We ran EAM (force field) on tetrataenite (NiFe) (started as P4/mmm) and found that its volume is 10.3 Å³ per atom. Measurements on it find a volume of 11.49 Å³/atom (diffraction). When tetragonal zirconium oxysulfide (+1% uniaxial strain along [110]) is calculated with DFT-r2SCAN, the volume is 13.8 Å³ per atom. As measured, unstrained ZrOS (P213) has a volume of 15.40 Å³/atom (diffraction).